[DFT (PBE)] orthorhombic Mg3SSe2 [No. 44]: ΔEf = -1.30 eV per atom
[LAK] monoclinic Cd5HgTe6 [No. 12] (remark: doubtful: it includes the strain energy of another functional's geometry): ΔEf = -0.31 eV per atom
[PBE+U] trigonal K3NiV2O8 [No. 164]: ΔEf = -2.10 eV per atom
[rSCAN] hexagonal CoCu2Sn [No. 187] (remark: not the ground state; doubtful: it includes the strain energy of another functional's geometry): ΔEf = 0.52 eV per atom
[SCAN] monoclinic ordered AlP0.75As0.25 [No. 8] (remark: doubtful: it includes the strain energy of another functional's geometry): ΔEf = -0.71 eV per atom
[r2SCAN meta-GGA] tetragonal KYNb2O6 [No. 123]: ΔEf = -2.92 eV per atom
[DFT (PBE)] monoclinic ordered Hf0.5Ti0.5O2 [No. 12], C2/m ordering, 75% unlike pairs: ΔEf = -3.23 eV per atom [experiment: HfTiO4 (orthorhombic alpha-PbO2 type, disordered, Pbcn): formation enthalpy -2034 kJ/mol (powder, 298 K, oxide-melt solution calorimetry with tabulated oxide enthalpies)]
[DFT (PBEsol)] orthorhombic PbGe2Se3 [No. 71]: ΔEf = -0.30 eV per atom
[DFT-LDA] orthorhombic TiVO4 [No. 31] (remark: doubtful: it includes the strain energy of another functional's geometry): ΔEf = -3.02 eV per atom
[r2SCAN meta-GGA] monoclinic W2Mo2STe7 [No. 6] (remark: doubtful: it includes the strain energy of another functional's geometry): ΔEf = -0.26 eV per atom
[DFT (PBE)] rhombohedral Sn2GePb [No. 160]: ΔEf = 0.12 eV per atom
[DFT (PBEsol)] trigonal ordered GaAs0.5Sb0.5 [No. 156]: ΔEf = -0.18 eV per atom
[DFT (PBE)] NaAuCl2 [P4/mmm]: ΔEf = -0.84 eV per atom
[DFT (PBE)] tetragonal SrNbRu2Si2 [No. 99]: ΔEf = -0.32 eV per atom
[RPBE] hexagonal Zr3MoN4 [No. 187] (remark: doubtful: it includes the strain energy of another functional's geometry): ΔEf = -1.26 eV per atom
[revPBE] tetragonal Ta5Nb2Ru7 [No. 123] (remark: doubtful: it includes the strain energy of another functional's geometry): ΔEf = -0.29 eV per atom
[DFT (PBE)] SiSn [P-3m1]: ΔEf = 0.25 eV per atom
[DFT (PBEsol)] Fe2Co4TlGa [R-3m] (remark: doubtful: it includes the strain energy of another functional's geometry): ΔEf = 0.07 eV per atom
[MACE-MPA-0 (machine-learned potential)] Sn2HfTiO6 [Pmm2]: ΔEf = -2.55 eV per atom
[DFT (PBE)] MgMn6Ga3As3 [P-6m2]: ΔEf = -0.18 eV per atom
[SevenNet-0 (machine-learned potential)] monoclinic In2Ga2P3Sb [No. 6]: ΔEf = -0.22 eV per atom
[DFT (PBE)] cubic Ta3TiP4 [No. 221]: ΔEf = -0.62 eV per atom
[r2SCAN meta-GGA] monoclinic Mg2Cd2CaZnS6 [No. 8]: ΔEf = -1.33 eV per atom
[DFT (PBEsol)] tetragonal Lu3InN4 [No. 139]: ΔEf = -1.38 eV per atom